{"compound": "CaTe2", "space_group": "P4/nmm", "method": "r²SCAN+rVV10", "mean atomic volume [Å³ per atom]": 30.4}
{"compound": "CaZn(SCN)4", "space_group": "P1, triclinic", "method": "r2SCAN", "crystallographic density Dx [g/cm3]": 1.72, "crystal binding energy relative to isolated atoms [eV atom⁻¹]": 4.86}
{"compound": "ordered Sr0.5Ca0.5I0.5Br1.5", "space_group": "P21, monoclinic", "method": "HSE06", "calculated lowest direct bandgap [eV]": 4.90, "calculated SOC-corrected band gap [eV]": 4.72}
{"compound": "ordered TiNI0.5Br0.5", "space_group": "Pmmn, orthorhombic", "method": "r²SCAN+D4", "calculated E_gap [eV]": 0.12}
{"compound": "monoclinic LiBO2", "method": "r2SCAN", "mean atomic volume [Å³ per atom]": 9.2, "experimental value": "volume = 9.26 Å³/atom (diffraction)"}
{"compound": "MoP", "space_group": "P-6m2", "method": "PBEsol", "constant-volume pressure rise per kelvin at 300 K from DFT-PBEsol [MPa/K]": 3.69, "PBEsol magnitude of the mean linear thermal expansivity at T = 300 K [10⁻⁶/K]": 5.4}
{"compound": "B3 BeTe", "method": "r2SCAN", "electron effective mass m* [m_0]": 0.37}
{"compound": "Sc2Hf2Ti2C", "space_group": "R-3m, rhombohedral", "method": "the learned potential PET-MAD, at its own relaxed structure and not DFT's", "MLIP-relaxed volume [Å³ per atom]": 18.81, "E_f (MLIP energies, MLIP-relaxed geometries) [eV atom⁻¹]": -0.301, "MLIP energy above competing phases (MLIP-relaxed structures) [meV atom⁻¹]": 35}
{"compound": "dolomite-type BaTi(BO3)2", "space_group": "R-3, rhombohedral", "method": "HSE06, of the electrons alone, at long wavelengths", "Δn": 0.185, "optical refractive index": 1.875}
{"compound": "Pr2O3", "space_group": "P-4m2, tetragonal", "method": "r2SCAN", "ΔEf [eV atom⁻¹]": -3.35, "experimental value": "Pr2O3 (phase not stated): formation enthalpy = -1809.6 kJ/mol (298 K)"}
{"compound": "NaTl2ScBr6", "space_group": "Fm-3m, cubic", "method": "r2SCAN", "minimum directional electron effective mass [m_0]": 3.077, "electron effective mass in the heaviest direction [m_0]": 3.077, "conduction-band density of states effective mass [m_0]": 6.464, "splitting between the lowest and next conduction bands at the conduction band minimum [eV]": 0.00, "hole effective mass in the lightest direction [m_0]": 1.593, "effective hole mass mh* along the direction of largest mass [m_0]": 1.593}
{"compound": "PtSc6Cl10", "space_group": "P-1, triclinic", "method": "HSE06", "calculated E_gap [eV]": 1.20}